| Formula | Space group | Case | Method | Remark | Result | measured |
|---|---|---|---|---|---|---|
| AlBN2 | P-4m2 | neutral Al vacancy, 32-atom cell | r2SCAN0 | doubtful: a hybrid seldom loses a moment, so this one has probably kept a false state from its start | theoretical maximum bandgap in the neighbourhood of the Fermi energy 3.088 eV; theoretical E_LUMO − E_HOMO 0.000 eV; total magnetic moment per cell 0.000 Bohr magnetons; largest on-site spin moment 0.000 Bohr magnetons | - |
| ZnCrAlS4 | Imma | - | hybrid DFT (HSE06) | - | theoretical maximum bandgap in the neighbourhood of the Fermi energy 2.246 eV; theoretical E_LUMO − E_HOMO 2.246 eV; largest on-site spin moment 2.955 Bohr magnetons | - |
| cinnabar-type mercury selenide | - | Pb_Hg, 1 out of 12 | evGW0@r2SCAN | - | theoretical maximum bandgap in the neighbourhood of the Fermi energy 1.235 eV; theoretical E_LUMO − E_HOMO 1.235 eV | undoped HgSe (F-43m): band gap = 0.0 eV (zero-gap material) |
| Hg3Zn2Te5 | F222 | - | r2SCAN+D3(BJ) | - | theoretical maximum bandgap in the neighbourhood of the Fermi energy 0.302 eV; theoretical E_LUMO − E_HOMO 0.302 eV | - |
| In4Al4P5Sb3 | Pm | - | RS-DDH+SOC | - | theoretical maximum bandgap in the neighbourhood of the Fermi energy 0.727 eV; theoretical E_LUMO − E_HOMO 0.727 eV | - |
| RbLiSiF6 | P312 | V_F[0], 27-atom simulation cell | DD-r2SCANH | - | theoretical maximum bandgap in the neighbourhood of the Fermi energy 7.080 eV; theoretical E_LUMO − E_HOMO 5.898 eV; total magnetic moment per cell 1 Bohr magnetons; largest on-site spin moment 0.236 Bohr magnetons | - |
| Sr4Sn4O11 | Pm | - | hybrid DFT (HSE06) | - | theoretical maximum bandgap in the neighbourhood of the Fermi energy 1.245 eV; theoretical E_LUMO − E_HOMO 0.660 eV | - |
| GaAlBN3 | P2_1 | - | hybrid DFT (HSE06) | - | theoretical maximum bandgap in the neighbourhood of the Fermi energy 5.513 eV; theoretical E_LUMO − E_HOMO 5.513 eV | - |
| HfV2WO10 | P4 | Nb_V, 1 out of 4 | vdW-DF-C09 | - | theoretical maximum bandgap in the neighbourhood of the Fermi energy 1.189 eV; theoretical E_LUMO − E_HOMO 1.189 eV | - |
| K2NaFeF6 | Fm-3m | neutral Na vacancy, 40-atom cell | PBEsol+U | - | theoretical maximum bandgap in the neighbourhood of the Fermi energy 3.005 eV; theoretical E_LUMO − E_HOMO 0.000 eV | - |
| BaRuO4F | C2/m | Os_Ru, 1 out of 4 | hybrid DFT (HSE06) | doubtful: the cells may be in different spin or electronic states, so their differences needn't come from the stated change | theoretical maximum bandgap in the neighbourhood of the Fermi energy 1.977 eV; theoretical E_LUMO − E_HOMO 0.835 eV | - |
| β-MgMoO4 | C2/m | Mn substituting for Mo (site 2 of 2), 1 in 4 | DD-r2SCANH | doubtful | theoretical maximum bandgap in the neighbourhood of the Fermi energy 3.656 eV | MgMoO4 (C2/m): optical gap = 4.97 eV (the energy at which the edge's Urbach tails converge, from 100 to 500 K, by optical absorption, on a single crystal) |
| delafossite copper aluminum oxide | R-3m | Re_Cu, 1 out of 16 | DD-RSH-CAM | doubtful | theoretical maximum bandgap in the neighbourhood of the Fermi energy 1.399 eV; theoretical E_LUMO − E_HOMO 1.399 eV | - |
| Ag4HgGe2S7 | Cc | - | hybrid DFT (HSE06) | - | theoretical maximum bandgap in the neighbourhood of the Fermi energy 1.640 eV; theoretical E_LUMO − E_HOMO 1.640 eV | - |
| MgCd2Zn3Te6 | Pmm2 | Se_Te (site 3 of 6), 1 out of 12 | hybrid DFT (HSE06) | - | theoretical maximum bandgap in the neighbourhood of the Fermi energy 1.938 eV; theoretical E_LUMO − E_HOMO 1.938 eV | - |
| LiSrP | P-6m2 | La_Sr, 1 out of 8 | hybrid DFT (HSE06) | - | theoretical maximum bandgap in the neighbourhood of the Fermi energy 1.053 eV; theoretical E_LUMO − E_HOMO 0.000 eV; total magnetic moment per cell 1 Bohr magnetons; largest on-site spin moment 0.090 Bohr magnetons | - |
| CuRbC2 | P4_2/mmc, no. 131 | K incorporated on the Rb sublattice, site fraction 1/8 | hybrid DFT (HSE06) | - | theoretical maximum bandgap in the neighbourhood of the Fermi energy 3.134 eV; theoretical E_LUMO − E_HOMO 3.134 eV | - |
| La2CN3Cl | Cmmm | Se_Cl, 1 out of 4 | N12 | doubtful: the cells may be in different spin or electronic states, so their differences needn't come from the stated change | theoretical maximum bandgap in the neighbourhood of the Fermi energy 1.711 eV; theoretical E_LUMO − E_HOMO 0.000 eV | - |
| Cd3Hg2S2Se3 | R3m | Zn_Cd (site 1 of 3), doped with 11.1% zinc | HISS | - | theoretical maximum bandgap in the neighbourhood of the Fermi energy 1.197 eV; theoretical E_LUMO − E_HOMO 1.197 eV | - |
| Al3B2P3As2 | R3m | neutral As-on-Al antisite (next to 3 As and 1 P), 70-atom cell | DFT (PBEsol) | doubtful | theoretical maximum bandgap in the neighbourhood of the Fermi energy 0.281 eV | - |
| Sr2TiPbO6 | P21/c | F substituting for O (site 2 of 3), 1 in 24 | DFT (PBEsol) | - | theoretical maximum bandgap in the neighbourhood of the Fermi energy 1.333 eV; theoretical E_LUMO − E_HOMO 0.000 eV | - |
| SiGe2N4 | P21/m | Ga substituting for Ge (site 2 of 2), 1 in 8 | hybrid DFT (HSE06) | - | theoretical maximum bandgap in the neighbourhood of the Fermi energy 3.417 eV; theoretical E_LUMO − E_HOMO 0.000 eV; total magnetic moment per cell 0.999 Bohr magnetons; largest on-site spin moment 0.234 Bohr magnetons | - |
| yttrium niobate | P2/c | Zr_Nb, 1 out of 4 | hybrid DFT (HSE06) | - | theoretical maximum bandgap in the neighbourhood of the Fermi energy 4.212 eV; theoretical E_LUMO − E_HOMO 0.470 eV; total magnetic moment per cell 1 Bohr magnetons; largest on-site spin moment 0.296 Bohr magnetons | undoped YNbO4 (monoclinic fergusonite, C2/c): band gap = 4.55 eV (powder, UV-vis diffuse reflectance) |
| Fr2AsOF5 | I4mm | neutral F vacancy (site 1 of 2), 36-atom cell | r2SCANh | doubtful | theoretical maximum bandgap in the neighbourhood of the Fermi energy 2.409 eV | - |